| Compound | Space group | System | Theory | Remark | Result | experimental value |
|---|---|---|---|---|---|---|
| tetragonal Pd6CuGa intermetallic | P4/mmm | neutral vacant Cu site (Va_Cu), 32-atom cell, from the pure elements | HSE06 hybrid DFT | doubtful: it includes the strain energy of another functional's geometry | formation energy E_f 1.66 eV | - |
| tetragonal Ba2Ag3GaSn4 intermetallic | P-4m2 | substitutional Cd on the Ag site (Cd_Ag) (4-fold site), 1 in 12 | r²SCAN+SOC | doubtful: it includes the strain energy of another functional's geometry | substitution energy E_sub -0.23 eV | - |
| monoclinic Ga2TeSe4 | C2/m | - | r²SCAN+D4 | - | directionally averaged hole effective mass (harmonic mean) 0.521 m_e | - |
| tetragonal MgPt2Al intermetallic | P4/mmm | (110) facet, 10.2 Å film | HSE12s+SOC | doubtful: it includes the strain energy of another functional's geometry | surface energy γ 1.57 J/m2 | - |
| Sc4AsTe2Se2 | C2/m | - | HISS | - | volume 24.4 Å^3/atom | - |
| MgLa3AlS7 | P63 | P substituting for S (site 3 of 3), 1 in 14 | r2SCAN meta-GGA | - | a 10.30 angstrom; c lattice constant 6.076 angstrom; mean shortest interatomic distance from the doping site 2.370 angstrom; volumetric strain based on volume per atom -0.140 % | - |
| cubic YRhPdZn intermetallic | F-43m | (110) facet, 9.1 Å film | r2SCAN meta-GGA | - | workfunction 3.46 eV | - |
| ScZrTi2P2 | I4mm | (100) surface, 7.3 Å film | N12 | doubtful: it includes the strain energy of another functional's geometry | surface energy γ 2.13 J/m2 | - |
| monoclinic K3SiTe3 | C2/m | substitutional Sb on the Si site (Sb_Si), 1 in 4 | HSE06 hybrid DFT | - | calculated largest eigenvalue gap in the neighborhood of the Fermi level 1.212 eV; calculated energy gap between occupied and unoccupied states 0.000 eV | - |
| MnFe2Ni | I4/mmm | - | DFT (PBEsol) | doubtful | enthalpy of formation -0.03 eV atom⁻¹ | - |
| rhombohedral aluminum hafnium zirconium carbide (Al4Hf2ZrC6) | R3m | neutral Zr on the Hf site (Zr_Hf) (site 1 of 2), 52-atom cell | AM05 | - | average DOS within approximately ±0.4 eV of the Fermi level 0.139 states/eV per atom | - |
| orthorhombic RuGa2 intermetallic | Fddd | - | DFT (PBEsol) | - | volume 13.9 Å^3/atom | - |
| orthorhombic MgCdPt4Ga2 intermetallic | Cmmm | - | DFT-LDA | - | average DOS within approximately ±0.4 eV of the Fermi level 0.289 states/eV per atom | - |
| La6ZnBi2 | P-62m | (10-10) surface, 7.5 Å film | r²SCAN+D3(BJ) | - | workfunction 2.58 eV | - |
| rhombohedral zirconium sulfide (ZrS2) | R-3m | nanosheet, 4 layers | HSE06+D3 | - | ionization potential 7.06 eV | ZrS2 (P-3m1): ionisation energy 6.9 eV (single crystal, (001) face, photoemission threshold) |
| monoclinic hafnium titanium tin sulfide (HfTiSnS6) | Cm | nanosheet, 3 layers | HSE06+D3(BJ) | doubtful | ionization potential 7.05 eV | - |
| Ni2Sn3 intermetallic | - | slab model of the (0001) surface, about 11 Å thick | DFT (PBEsol) | - | a 6.372 angstrom; mean nearest-neighbour (NN) spacing 2.489 angstrom; geometric thickness (center to center of the outermost atoms) 10.20 angstrom | - |
| hexagonal Ru4Rh3 intermetallic | P6_3/m | (0001) facet, 4.3 Å film | HSE12 | - | average DOS within approximately ±0.2 eV of the Fermi level 0.743 states/eV per atom | - |
| orthorhombic cesium potassium cadmium fluoride (CsK2CdF5) | Immm | neutral K on the Cs site (K_Cs), 36-atom cell, from the pure elements | SevenNet-0 (machine-learned potential) | - | formation energy E_f 0.13 eV | - |
| orthorhombic LaRh6In5 intermetallic | Cmmm | - | DFT (PBEsol) | - | average DOS within approximately ±0.4 eV of the Fermi level 0.396 states/eV per atom; Voigt–Reuss–Hill shear modulus 48.06 GPa; polycrystalline Young's modulus (Hill) 130.6 GPa; Poisson's ratio (Voigt–Reuss–Hill average) 0.358; aggregate compressional wave velocity V_P 4.501 km s⁻¹; transverse sound velocity v_t of the polycrystalline aggregate 2.114 km s⁻¹ | - |
| orthorhombic calcium nitride (CaN6) | Fddd | substitutional Se on the N site (Se_N) (2-fold site), 1 in 36 | PBEsol+D3(BJ) | - | calculated energy gap between occupied and unoccupied states 0.677 eV | - |
| RuNi2Cu | P4/mmm | (110) surface, 7.3 Å film | BEEF-vdW | doubtful | average DOS within approximately ±0.2 eV of the Fermi level 1.382 states/eV per atom | - |
| tetragonal Fe5Pt3PdNi intermetallic | P4mm | - | DFT (PBEsol) | - | average DOS within approximately ±0.2 eV of the Fermi level 0.688 states/eV per atom; near-E_F spin polarization -45.42 %; Voigt–Reuss–Hill shear modulus 108.6 GPa; polycrystalline Young's modulus (Hill) 280.1 GPa; elastic stiffness constant C11 423.4 GPa; elastic stiffness constant C12 85.88 GPa | - |
| trigonal AlPSiS | P3m1 | nanosheet, 1 layer | rVV10 | doubtful | ionization potential 6.36 eV | - |
| monoclinic NiAg5Cu6Sn4 intermetallic | Pm | neutral vacant Sn site (Va_Sn) (next to 8 Ag and 4 Cu), 32-atom cell, from the pure elements | vdW-DF3-opt2 | doubtful: it includes the strain energy of another functional's geometry | formation energy E_f 0.66 eV | - |
| Na2TaNbSe3Te | Cm | - | SevenNet-l3i5 (machine-learned potential) | - | mixing enthalpy with respect to P3m1 Na2Nb2Se3Te and P3m1 Na2Ta2Se3Te -3.590 meV per atom | - |
| tetragonal Zr3GeO8 | I-42m | substitutional Sr on the Zr site (Sr_Zr) (8-fold site), 1 in 6 | HSE06 hybrid DFT | doubtful: it includes the strain energy of another functional's geometry | substitution energy E_sub 8.36 eV | - |
| rhombohedral NiSnBi intermetallic | R-3m | (11-20) facet, 6.4 Å film | DFT (PBEsol) | - | surface energy γ 0.79 J/m2 | - |
| tetragonal VOF | P4_12_12 | - | WC | - | calculated electronic band gap 0.00 eV | - |
| Mg4NiPtS8 | C2/m | - | MS2 | doubtful: it includes the strain energy of another functional's geometry | mixing enthalpy with respect to Imma Mg2NiS4 and Imma Mg2PtS4 0.453 meV per atom | - |
| tetragonal TiSiC2 | P-4m2 | substitutional P on the C site (P_C), 3.12% P | HSE06 hybrid DFT | - | calculated largest eigenvalue gap in the neighborhood of the Fermi level 1.496 eV; calculated energy gap between occupied and unoccupied states 0.000 eV | - |
| monoclinic Ba3Ag3AuIn2 intermetallic | Cm | - | PET-MAD-S 1.6 (machine-learned potential) | - | Voigt–Reuss–Hill shear modulus 14.73 GPa; polycrystalline Young's modulus (Hill) 38.99 GPa; max. Γ phonon freq. (computed cell) 135.8 cm-1; mixing enthalpy with respect to C2/m Ba3Au4In2 and C2/m Ba3Ag4In2 -6.373 meV per atom; Poisson's ratio (Voigt–Reuss–Hill average) 0.324; aggregate compressional wave velocity V_P 2.815 km s⁻¹ | - |